DFT results

Task: estimate the HSE06 result for Ga8SnSi7O28 (P1).
Answer: calculated energy band gap 5.05 eV

Q: What does QSGW give for BiGeTe3 (R-3)?
A: The calculated energy band gap is 1.07 eV.

When Zn2TiO4 (cubic inverse spinel, Fd-3m) is measured, the optical gap is 3.56 eV (direct Tauc plot, phase assigned within multiphase powder, diffuse reflectance Tauc plot).
Task: estimate the r²SCAN+rVV10 result for ordered inverse spinel zinc orthotitanate.
Answer: calculated energy band gap 2.77 eV

Task: estimate the r2SCAN result for monoclinic Ca2NbO6Y (P2_1/c).
Answer: calculated energy band gap 3.96 eV

Task: estimate the DD-RSH-CAM with spin-orbit coupling result for monoclinic B15SbSe16 (Cm).
Answer: calculated energy band gap 1.38 eV

In the lab, Ca2ZnN2 (I4/mmm) shows a band gap of 1.6 eV (crystalline Ca2ZnN2, powder).
Q: What does HSE06 give for Ca2ZnN2 (I4/mmm)?
A: The calculated energy band gap is 1.64 eV.

Task: estimate the HSE06 result for orthorhombic cadmium sulfate (CdSO4) (Cmcm).
Answer: calculated energy band gap 5.03 eV

Task: estimate the HSE06 result for rhombohedral In2SeTe (R3m).
Answer: calculated energy band gap 0.98 eV

Q: What does HSE06 give for trigonal Bi4Sb2Te3 (P-3m1)?
A: The calculated energy band gap is 0.49 eV.

Q: What does r2SCAN give for monoclinic Mn5O12Si3 (C2/c)?
A: The calculated energy band gap is 0.87 eV.

Q: What does r²SCAN+rVV10 give for rhombohedral CrSe3Si (R-3)?
A: The calculated energy band gap is 1.56 eV.

Q: What does HSE06 give for trigonal tin(IV) selenate (Sn(SeO4)2) (P-3)?
A: The calculated energy band gap is 3.99 eV.

As measured, Cd3ZnO4 (alloy, Fm-3m) has an optical gap of 2.8 eV.
Q: What does HSE06 give for Cd3ZnO4 (Pmn21)?
A: The calculated energy band gap is 1.31 eV.

Q: What does G0W0 with spin-orbit coupling give for trigonal Be4MgTe5 (P3m1)?
A: The calculated energy band gap is 2.76 eV.

Q: What does HSE06 give for rhombohedral P2Se6Sn (R3)?
A: The calculated energy band gap is 1.34 eV.

Task: estimate the r²SCANh result for triclinic Ag8Cd3Ga8PbS32Zn12 (P1).
Answer: calculated energy band gap 2.30 eV

Task: estimate the r2SCAN result for orthorhombic Ba2HfO4 (Pbam).
Answer: calculated energy band gap 3.45 eV

Task: estimate the QSGW result for orthorhombic AlCuHg2Te4 (Pmn2_1).
Answer: calculated energy band gap 1.27 eV

Task: estimate the HSE06 result for Hf15WO32 (P1).
Answer: calculated energy band gap 2.70 eV

Q: What does G0W0 with spin-orbit coupling give for trigonal Ag2MgTe2 (P-3m1)?
A: The calculated energy band gap is 1.38 eV.

Experiment gives CoSn (P6/mmm) a band gap of 0 eV (metallic, no gap).
Q: What does r2SCAN give for B35 CoSn?
A: The calculated energy band gap is 0.00 eV.

Task: estimate the HSE06 result for monoclinic Ca2O6SbSc (P2_1/c).
Answer: calculated energy band gap 5.84 eV

Task: estimate the r²SCANh result for LaPdO3 (Pnma).
Answer: calculated energy band gap 0.00 eV

Task: estimate the HSE06 result for monoclinic BiSeTe (C2/m).
Answer: calculated energy band gap 0.84 eV

Task: estimate the HSE06 result for monoclinic AsBeGeP (Cc).
Answer: calculated energy band gap 1.39 eV

Q: What does r2SCAN give for monoclinic Au11BaIn (C2/m)?
A: The calculated energy band gap is 0.00 eV.

Task: estimate the r²SCAN+rVV10 result for monoclinic Au4Ba3Sb4 (C2/m).
Answer: calculated energy band gap 0.00 eV

Q: What does HSE06 give for orthorhombic Ba3Bi3Sc (Cmce)?
A: The calculated energy band gap is 1.24 eV.

Q: What does r²SCAN+rVV10 give for Ba3Nb4O12 (Im-3m)?
A: The calculated energy band gap is 0.00 eV.

Q: What does HSE06 give for monoclinic Lu15O56ScZr16 (C2)?
A: The calculated energy band gap is 5.83 eV.

Q: What does r²SCAN+rVV10 give for rhombohedral AlPd (R-3)?
A: The calculated energy band gap is 0.00 eV.

Task: estimate the HSE06 result for orthorhombic InNaTe2 (Ibam).
Answer: calculated energy band gap 1.57 eV